DFT results

1. In2AgMnSe2S2 (space group Fmm2): PBEsol net magnetic moment μ 0.53 μB/atom
2. MnCu3LiS4 (space group P-43m), neutral lithium vacancy defect (Vac_Li), supercell of 36 atoms: PBEsol+DMFT largest long-lived d-shell local moment in the paramagnetic state 2.755 μB, max. instantaneous d moment 3.118 μB
3. Rh3Sc2Y (space group P4/mmm), iridium-for-rhodium substitution (Ir_Rh) (13-fold site), sublattice concentration 1/12: rMS-RPBEl (remark: doubtful: it includes the strain energy of another functional's geometry) substitution energy 0.09 eV
4. Ga3Y (space group Pm-3m), neutral gallium antisite on the yttrium site (Ga_Y), Y-rich case, periodic cell with 32 atoms: PBEsol defect formation energy 3.96 eV
5. La6SbBi5 (space group C2/m): PBEsol D(E) averaged from about 0.4 eV below to about 0.4 eV above EF 0.214 states/eV per atom
6. cobaltite (CoAsS): HSEsol theoretical band gap Eg 1.74 eV [experimental value: band gap = 0.5 eV (cobaltite)]
7. rock salt LuSe (space group Fm-3m): r2SCAN average volume per atom 22.0 Å³ per atom [experimental value: volume = 21.67 Å³/atom (diffraction)]
8. zircon-type VBiO4, hafnium-for-vanadium substitution (Hf_V), 25% Hf-doped: HSE06 theoretical largest gap near EF 3.120 eV, theoretical energy of the lowest unoccupied state relative to the highest occupied state 0.000 eV
9. NiIr2 (space group I4/mmm), (001)-oriented surface, film thickness 16.2 Å: PBEsol D(E) averaged from about 0.2 eV below to about 0.2 eV above EF 1.435 states/eV per atom
10. Ta5Si3 (space group Fmmm), Ni substituting for Si (9-fold site), 1 in 12: PBEsol (remark: doubtful) substitution energy 0.67 eV
11. AlGaHf (space group P4/nmm), (001)-oriented surface, film thickness 14.0 Å: r2SCAN+D3(BJ)-ATM theoretical band gap Eg 0.00 eV
12. CuSr2O3 (space group Immm), carbon-for-oxygen substitution (C_O) (next to 2 Cu), 6.67% C-doped: PBEsol D(E) averaged from about 0.4 eV below to about 0.4 eV above EF 0.244 states/eV per atom
13. HNiOCl (space group Cm): PBEsol maximum site-projected spin moment 1.524 μB
14. Y2PtN2 (space group I4/mmm), neutral N vacancy, 25-atom cell: r2SCAN average outward displacement of the defect's nearest neighbors 0.037 Å, maximum change in position of a host atom 0.227 Å
15. RuIn15Sb16 (space group I-43m): HISS maximum site-projected spin moment 0.029 μB
16. Mo3TaSe7Te (space group P1), antimony-for-selenium substitution (Sb_Se) (site 1 of 7), sublattice concentration 1/14: r2SCAN+D3(BJ)-ATM+SOC (remark: doubtful: it includes the strain energy of another functional's geometry) substitution energy 2.01 eV
17. Au2SiTe4 (space group I-42m): HISS D(E) averaged from about 0.2 eV below to about 0.2 eV above EF 0.547 states/eV per atom
18. 1T-ZrTe2 (space group P-3m1), Ag substituting for Zr, 1 in 9: HSE06 (remark: doubtful: it includes the strain energy of another functional's geometry) substitution energy 4.58 eV
19. Ni10Sn3 (space group P63/m), In substituting for Sn, 1 in 6: MS0 D(E) averaged from about 0.4 eV below to about 0.4 eV above EF 1.137 states/eV per atom
20. HgNaCsF6 (space group P312), neutral oxygen interstitial defect (O_i), relative to the pure elements, supercell of 27 atoms: HSE06 (remark: doubtful: it includes the strain energy of another functional's geometry) defect formation energy -0.29 eV
21. Mg4BaGe2Si (space group P4/mmm), neutral germanium vacancy defect (Vac_Ge), supercell of 32 atoms: LDA D(E) averaged from about 0.4 eV below to about 0.4 eV above EF 0.215 states/eV per atom
22. GaCu4Y (space group Cmmm), neutral gallium antisite on the copper site (Ga_Cu) (8-fold site), supercell of 36 atoms: HSE06 D(E) averaged from about 0.4 eV below to about 0.4 eV above EF 0.366 states/eV per atom
23. La2Ni4GeSb3 (space group P-4m2), As substituting for Sb (4-fold site), 1 in 12: r2SCAN substitution energy -0.56 eV
24. FePt4Zn (space group P4/mmm), (110) surface, 7.7 Å film: PBEsol+DMFT theoretical band gap Eg 0.00 eV
25. Y3InO (space group P63/mmc), neutral O vacancy, 30-atom cell, from the pure elements: SevenNet-0 (machine-learned potential) defect formation energy 6.50 eV
26. SnSi2Ge3 (space group C2/m), (110) surface, 7.9 Å film, hydrogen-capped: HSEsol VBM depth below vacuum 4.85 eV
27. InGaCrAlO6 (space group R3): LDA (remark: doubtful: it includes the strain energy of another functional's geometry) In2CrAlO6–Ga2CrAlO6 mixing energy (R3 endmembers as reference) 14.92 meV per atom
28. Al6Ag6Ca (space group C2/m), cadmium-for-silver substitution (Cd_Ag) (site 3 of 3), sublattice concentration 1/12: SevenNet-l3i5 (machine-learned potential) substitution energy 0.37 eV
29. In2AgNb (space group P4/mmm), lithium-for-silver substitution (Li_Ag), sublattice concentration 1/8: PBEsol substitution energy -0.30 eV
30. Ga6PAs5 (space group C2): PET-OMat-S (machine-learned potential) bulk modulus K 62 GPa
31. Rh2Mn3Se8 (space group C2/m), iron-for-manganese substitution (Fe_Mn) (site 1 of 2), sublattice concentration 1/6: r2SCAN (remark: not the ground state; doubtful: the average over energy may be far from the value at the Fermi level itself, and can even change the other way) D(E) averaged from about 0.4 eV below to about 0.4 eV above EF 0.298 states/eV per atom, spin polarization near the Fermi level 34.00 %
32. PtSbSe (space group P3m1), (11-20)-oriented surface, film thickness 7.8 Å: PBEsol theoretical band gap Eg 0.00 eV